Task: estimate the PET-OMAD-S (machine-learned potential) result for SnGaZn₂Zr₂ (#187).
Answer: elastic constant C44 77.73 GPa, Poisson's ratio (Hill average) 0.264, longitudinal speed of sound in a polycrystal 4.920 km/s, transverse speed of sound in a polycrystal 2.785 km/s and elastic Debye temperature 352.4 K

Task: estimate the r2SCAN meta-GGA result for Ge5SnN8 (R-3m).
Answer: density 6.737 g/cm³, mean distance to the nearest neighbour 1.941 Å, lattice constant a 5.897 Å, lattice constant c 14.58 Å and mean distance from the Sn site to its 6 nearest neighbours 2.105 Å

Task: estimate the r2SCAN+D3(BJ) result for YBi3O2S4 (Cm).
Answer: mean electronic relative permittivity 9.806 and long-wavelength refractive index (mean over directions) 3.131

Q: What does r2SCAN meta-GGA give for Ca2Bi2O7 (P-1)?
A: The static dielectric constant is 13.0.

Q: What does GGA-PBEsol give for PbGe₃Si (#44)?
A: The bulk modulus is 58 GPa.

Task: estimate the HSEsol result for Mo4WRu3 (I4/mmm) (on the lattice of Ta4WRu3).
Answer: density of states within about 0.2 eV of the Fermi level 0.933 states/eV per atom

Task: estimate the GGA-PBEsol result for WNbC (P-3m1).
Answer: phonon-limited resistivity at 300 K 14.4 μΩ cm

Q: What does HSE06 hybrid DFT give for Zn₂AuMg (#139)?
A: The formation energy is -0.27 eV/atom.

Q: What does r2SCAN meta-GGA give for In₅NP₄ (#160) (uniaxial ε_[0001] = +3%, ε⊥ = 0)?
A: The lowest optical phonon at the zone centre (negative if imaginary) is 39.35 cm⁻¹.

Task: estimate the MACE-MPA-0 (machine-learned potential) result for Mo4CoSi (I422).
Answer: formation energy -0.18 eV/atom

Q: What does PET-OMAD-S (machine-learned potential) give for B5N3Sb2 (Imm2)?
A: The lowest optical phonon at the zone centre (negative if imaginary) is 59.37 cm⁻¹.

Task: estimate the HSE06 hybrid DFT result for ε-Ti2N (P42/mnm).
Answer: density of states within about 0.2 eV of the Fermi level 0.356 states/eV per atom

Task: estimate the r2SCAN meta-GGA result for Fr2Ag3I2Br3 (C2/m).
Answer: mean electron effective mass 0.29 m_e

Q: What does WC give for Sc2ZrMg (Pmmm) (remark: doubtful: the average over energy may be far from the value at the Fermi level itself, and can even change the other way)?
A: The density of states within about 0.2 eV of the Fermi level is 1.534 states/eV per atom.

Task: estimate the HSE06 hybrid DFT result for HgCd4SSe4 (Imm2).
Answer: computed band gap 1.23 eV

Q: What does PET-OMat-S (machine-learned potential) give for CoRh₃ (#221)?
A: The volume is 13.4 Å³/atom.

Q: What does r2SCAN meta-GGA give for BaLi₂I₄ (#12) (remark: doubtful: two programs disagree under PBEsol)?
A: The hole mass (harmonic mean over directions) is 1.232 m_e.

Task: estimate the GGA-PBEsol result for AgAu₂In₂ (#164).
Answer: volume 20.6 Å³/atom

Task: estimate the SCAN result for MoGaO3 (P21/m) (remark: not the ground state).
Answer: net magnetic moment 0.60 μB/atom

Q: What does r2SCAN+SOC give for Cs4CdHgBr2 (Amm2)?
A: The volume is 51.4 Å³/atom.

Q: What does GGA-PBEsol give for Ca₂Ba₂P₂O (#139)?
A: The density is 4.115 g/cm³, the mean distance to the nearest neighbour is 2.671 Å, the lattice constant a is 4.597 Å, the lattice constant c is 16.53 Å and the mean distance from the Ca site to its 2 nearest neighbours is 2.299 Å.

Task: estimate the HSE06 hybrid DFT result for potassium lanthanum sulfide (#166) (uniaxial strain ∥ [11̄00]: +3%).
Answer: volume 29.6 Å³/atom
Measurements on unstrained KLaS2 (R-3m) find a volume of 28.79 Å³/atom (300 K, diffraction).

Q: What does HSE06 hybrid DFT give for dicobalt boride (#140) (pressurized to 8 GPa)?
A: The volume is 8.4 Å³/atom.
When Co2B (I4/mcm) at ambient pressure is measured, the volume is 8.85 Å³/atom (diffraction).

Q: What does HSE06 hybrid DFT give for Fr₂Se₃ (#36)?
A: The computed band gap is 1.70 eV.

Task: estimate the r2SCAN meta-GGA result for InAl4N5 (I-4).
Answer: elastic constant C33 285.0 GPa, elastic constant C44 166.6 GPa, Poisson's ratio (Hill average) 0.257, Vickers hardness (empirical estimate) 17.13 GPa, longitudinal speed of sound in a polycrystal 8.973 km/s and transverse speed of sound in a polycrystal 5.130 km/s

Q: What does DFT-LDA give for GaIn₂Te₃ (#164) (biaxial ε∥ = -1%, (0001) plane)?
A: The density of states within about 0.2 eV of the Fermi level is 0.394 states/eV per atom.

Q: What does r2SCAN+rVV10 give for In₂LaSbTe₆ (#6)?
A: The volume is 36.7 Å³/atom.

Task: estimate the r2SCAN+D3(BJ) result for Hg₃La₂Ba (#123).
Answer: computed band gap 0.00 eV

Q: What does PET-OMat-S (machine-learned potential) give for Co₅Nb (#189) (fixed MnCo₅ cell) (remark: without LO-TO splitting)?
A: The highest zone-center phonon frequency is 315 cm-1.

Task: estimate the r2SCAN+D3(BJ) result for IrSeF (#160).
Answer: volume 17.1 Å³/atom

Task: estimate the HSE06 hybrid DFT result for RuLaBa₂O₆ (#2) (pressurized to 8 GPa) (remark: not the ground state).
Answer: lowest optical phonon at the zone centre (negative if imaginary) 58.52 cm⁻¹

Task: estimate the r2SCAN meta-GGA result for Sn₄P₅N₃ (#146).
Answer: volume 17.0 Å³/atom